r2SCAN meta-GGA predicts that monoclinic Cu1 Y2 (space group C2/m, monoclinic) has a mean atomic volume of 25.6 Å3/atom. r2SCAN meta-GGA predicts that orthorhombic F8 In1 Na2 Pu1 (space group Pmmm, orthorhombic) has a mean atomic volume of 13.2 Å3/atom. r2SCAN meta-GGA predicts that SrMgCu2Zn2 (space group P-3m1) has a mean atomic volume of 19.4 Å3/atom. r²SCAN+rVV10 gives monoclinic Mg$_3$(PO$_4$)$_2$·8H$_2$O (space group C2/c, monoclinic) a mean atomic volume of 8.2 Å3/atom. r2SCAN meta-GGA gives orthorhombic Au4 In1 Zn2 (space group Cmcm, orthorhombic) a mean atomic volume of 17.8 Å3/atom. r2SCAN meta-GGA gives hexagonal As1 C2 Ga1 Sc4 (space group P$\bar{6}$m2, hexagonal) a mean atomic volume of 16.8 Å3/atom. r2SCAN meta-GGA gives hexagonal In1 Ir1 Sm1 (space group P$\bar{6}$2m, hexagonal) a mean atomic volume of 21.9 Å3/atom. r²SCAN+U gives triclinic Fe4 O24 P7 (space group P$\bar{1}$, triclinic) a mean atomic volume of 12.7 Å3/atom. r²SCAN+rVV10 gives monoclinic C$_7$H$_{13}$N$_3$O$_3$ (space group P2$_1$, monoclinic) a mean atomic volume of 8.4 Å3/atom. r²SCAN+rVV10 predicts that monoclinic La2 Pa1 Rb3 S6 (space group C2/m, monoclinic) has a mean atomic volume of 29.4 Å3/atom. r²SCAN+rVV10 gives C5H5CuIN3O2 (space group P21/c) a mean atomic volume of 11.4 Å3/atom. Experimentally, it has a volume of 12.76 Å³/atom (296 K, diffraction). r2SCAN meta-GGA gives tetragonal N1 Se1 U1 (space group P4/nmm, tetragonal) a mean atomic volume of 17.4 Å3/atom. r2SCAN meta-GGA predicts that tetragonal La1 Pd4 Sr3 (space group P4/mmm, tetragonal) has a mean atomic volume of 25.4 Å3/atom. r2SCAN meta-GGA gives trigonal N2 Te1 Zr2 (space group P$\bar{3}$m1, trigonal) a mean atomic volume of 16.8 Å3/atom. r2SCAN meta-GGA predicts that tetragonal In2 Ir1 Pd1 (space group P4/mmm, tetragonal) has a mean atomic volume of 17.1 Å3/atom. r2SCAN meta-GGA gives orthorhombic Ac2 Ca1 H8 (space group Immm, orthorhombic) a mean atomic volume of 12.9 Å3/atom. r2SCAN meta-GGA predicts that orthorhombic Al1 Lu3 O6 (space group Cmc2$_1$, orthorhombic) has a mean atomic volume of 12.3 Å3/atom. r2SCAN meta-GGA predicts that rhombohedral Fe1 Ni2 Y1 (space group R$\bar{3}$m, rhombohedral) has a mean atomic volume of 14.8 Å3/atom. r2SCAN meta-GGA predicts that orthorhombic Ge3 Nd1 Ni1 (space group Cmmm, orthorhombic) has a mean atomic volume of 18.7 Å3/atom. r2SCAN meta-GGA predicts that tetragonal N1 Nb1 Ti2 Zn1 (space group P4/mmm, tetragonal) has a mean atomic volume of 14.1 Å3/atom. r²SCAN+rVV10 gives monoclinic Ag1 S4 Tl2 V1 (space group C2/c, monoclinic) a mean atomic volume of 25.1 Å3/atom. r2SCAN meta-GGA predicts that orthorhombic Ag5 Au6 In1 (space group Immm, orthorhombic) has a mean atomic volume of 17.7 Å3/atom. r²SCAN+rVV10 gives Na2YPaSe4 (space group P2/m) a mean atomic volume of 25.4 Å3/atom. r2SCAN meta-GGA predicts that monoclinic Li1 Mn1 O6 Os1 (space group C2, monoclinic) has a mean atomic volume of 11.7 Å3/atom.